{"formula": "tetragonal TiWO5", "sg": "#107", "case": "at 16 GPa", "xc": "LDA", "volume [Å³/atom]": 14.7}
{"formula": "orthorhombic In2GaAlN4", "sg": "#40", "xc": "GFN1-xTB (tight binding)", "volume [Å³/atom]": 14.7}
{"formula": "hexagonal InGaS2", "sg": "#187", "xc": "optB86b-vdW", "volume [Å³/atom]": 24.1}
{"formula": "BeZnO2", "sg": "P3m1", "case": "+1.5% biaxial strain in the (0001) plane", "xc": "PBE", "volume [Å³/atom]": 9.8}
{"formula": "tetragonal RhCo3Ni4Al8", "sg": "#123", "case": "-1.2% uniaxial strain along [001]", "xc": "PET-OMAD-S (machine-learned potential)", "volume [Å³/atom]": 11.7}
{"formula": "rhombohedral perovskite LaAlO3", "xc": "MACE-MPA-0+D3(BJ) (machine-learned potential)", "volume [Å³/atom]": 10.9, "expt.": "volume 10.85 Å³/atom (diffraction)"}
{"formula": "Pt2NiPdGe2Si2", "sg": "Pm", "xc": "PBEsol", "volume [Å³/atom]": 14.8}
{"formula": "hexagonal MoTaN2", "sg": "#194", "xc": "PBE", "volume [Å³/atom]": 10.5}
{"formula": "Ag2Ga", "sg": "P-62m", "xc": "LDA", "volume [Å³/atom]": 15.7}
{"formula": "Ni", "sg": "Fm-3m", "xc": "LDA", "volume [Å³/atom]": 10.1, "expt.": "volume 10.94 Å³/atom (293 K, diffraction)"}
{"formula": "HfZr2TiN4", "sg": "Pmm2", "xc": "SevenNet-l3i5 (machine-learned potential)", "volume [Å³/atom]": 11.5}
{"formula": "trigonal Ga2CS", "sg": "#156", "xc": "PBE", "remark": "doubtful", "volume [Å³/atom]": 16.9}
{"formula": "beta-Sn3N4", "sg": "#176", "xc": "PBEsol", "volume [Å³/atom]": 16.6}
{"formula": "HfZrO4", "sg": "I41/a", "xc": "SevenNet-l3i5 (machine-learned potential)", "volume [Å³/atom]": 11.5}
{"formula": "orthorhombic CoNiSi2", "sg": "#26", "xc": "GFN1-xTB (tight binding)", "volume [Å³/atom]": 13.0}
{"formula": "orthorhombic BaSrRu2O6", "sg": "#38", "xc": "PBEsol", "volume [Å³/atom]": 12.5}
{"formula": "polar orthorhombic HfO2", "sg": "#29", "case": "+2% biaxial strain in the (001) plane", "xc": "SCAN", "volume [Å³/atom]": 11.2, "expt.": "unstrained HfO2 (P21/c): volume 11.53 Å³/atom (diffraction)"}
{"formula": "LiAgTa2O6", "sg": "R32", "xc": "PET-OMat-S (machine-learned potential)", "volume [Å³/atom]": 11.8}
{"formula": "orthorhombic SnHfO4", "sg": "#65", "xc": "PBEsol", "volume [Å³/atom]": 12.3}
{"formula": "tetragonal BaPbZrHfO6", "sg": "#99", "xc": "PBE", "volume [Å³/atom]": 14.8}
{"formula": "hexagonal Ga2AlN3", "sg": "#186", "xc": "PBEsol", "volume [Å³/atom]": 11.1}
{"formula": "orthorhombic CdHg2Zn2S5", "sg": "#44", "case": "-0.75% biaxial strain in the (010) plane", "xc": "Stillinger-Weber (force field)", "volume [Å³/atom]": 22.7}
{"formula": "Sn4Ge3Si5", "sg": "Cm", "case": "-1% biaxial strain in the (010) plane", "xc": "PET-OMAD-S (machine-learned potential)", "volume [Å³/atom]": 27.0}
{"formula": "WP", "sg": "Fm-3m", "xc": "PBE", "volume [Å³/atom]": 15.2, "expt.": "WP (Pnma): volume 14.39 Å³/atom (diffraction)"}